Computed values

[r2SCAN meta-GGA] Mo₃Nb₂Ti (space group Amm2): volume per atom = 16.5 Å3/atom
[DFT (PBEsol)] calcium hafnate (CaHfO₃) (space group R3̄): volume per atom = 13.3 Å3/atom
[HSE06 hybrid DFT] Cu₂Mg₂Sc (space group P1̄): volume per atom = 18.8 Å3/atom
[r²SCAN+rVV10] Cr₇V (space group I4/mmm): volume per atom = 11.4 Å3/atom
[DFT-LDA] ordered Sn₀.₅Ge₀.₅S₂ (space group I4̄) (remark: doubtful: it relaxed to a cell whose proportions differ from the given one's by over 8%): volume per atom = 23.8 Å3/atom
[r2SCAN meta-GGA] MnScGe (space group P6̄2m) (remark: doubtful): volume per atom = 17.5 Å3/atom
[DFT (PBEsol)] Ni₄PtFe₂Mn (space group Amm2): volume per atom = 11.5 Å3/atom
[SevenNet-0 (machine-learned potential)] In₇Pd₂Sc (space group I4/mmm): volume per atom = 22.9 Å3/atom
[SevenNet-l3i5 (machine-learned potential)] rock-salt zinc sulfide: volume per atom = 16.8 Å3/atom; vs lab value: ZnS (10-layer polytype, P63mc): volume = 19.76 Å³/atom (diffraction)
[r2SCAN meta-GGA] MnFe3Co3 (space group R3m) (remark: doubtful): volume per atom = 11.8 Å3/atom
[r²SCAN+rVV10] MoGeO₂ (space group R3̄m): volume per atom = 11.6 Å3/atom
[r2SCAN meta-GGA] PdBaTe (space group I4₁md): volume per atom = 29.6 Å3/atom
[PET-OMat-S (machine-learned potential)] RhMo₂Ti₃ (space group P4/mmm): volume per atom = 15.5 Å3/atom
[HSE06 hybrid DFT] Al₂LuLaO₆ (space group P4/mmm): volume per atom = 10.3 Å3/atom
[PET-OMat-S (machine-learned potential)] In₂Li₃ (space group R3̄m): volume per atom = 19.0 Å3/atom; vs lab value: volume = 19.18 Å³/atom (diffraction)
[PET-OMAD-S (machine-learned potential)] W₂LuLaO₈ (space group C2): volume per atom = 13.0 Å3/atom
[r2SCAN meta-GGA] ordered Sn₀.₂₅Ge₀.₇₅ (space group R3̄): volume per atom = 23.7 Å3/atom
[BEEF-vdW] BiCa (space group P4/mmm): volume per atom = 32.2 Å3/atom
[r2SCAN meta-GGA] Ga₃PtZr₄ (space group P4/mmm): volume per atom = 18.5 Å3/atom
[HSE06 hybrid DFT] HgZnPd₂La (space group F222): volume per atom = 21.1 Å3/atom
[PET-OMat-S (machine-learned potential)] ordered Mg₀.₂₅Hg₀.₂₅Zn₀.₂₅Cd₀.₂₅S (space group Cm): volume per atom = 23.9 Å3/atom
[DFT (PBEsol)] Nb₄Sr₅O₁₅ (space group P3̄m1): volume per atom = 13.1 Å3/atom; vs lab value: Nb4Sr5O15 (P-3c1): volume = 13.30 Å³/atom (293 K, diffraction)
[PET-OMAD-S (machine-learned potential)] Si5Ge3C2 (space group Cm): volume per atom = 16.3 Å3/atom
[r2SCAN meta-GGA] Cs2AgCuCl6 (space group I4/mmm): volume per atom = 27.3 Å3/atom
[r²SCAN+rVV10] Zr2Fe2Cu (space group C2/c): volume per atom = 15.3 Å3/atom
[r²SCAN+D3(BJ)] AgGaP2Se5S (space group P1): volume per atom = 23.1 Å3/atom
[PET-OMat-S (machine-learned potential)] AgPdSc (space group I4mm): volume per atom = 18.1 Å3/atom
[DFT (PBEsol)] Zn₂RuSc₂ (space group I4/mmm): volume per atom = 16.5 Å3/atom
[r2SCAN meta-GGA] wurtzite-derived orthorhombic zinc tin nitride (space group Pna2₁): volume per atom = 13.5 Å3/atom
[MACE-MPA-0 (machine-learned potential)] Ba2SrO3 (space group Immm): volume per atom = 20.4 Å3/atom
[PET-OMAD-S (machine-learned potential)] ordered KI₀.₅Cl₀.₅ (space group P4/mmm): volume per atom = 37.4 Å3/atom
[PET-OMat-S (machine-learned potential)] GaCu₃Ta₂ (space group P2/m): volume per atom = 14.7 Å3/atom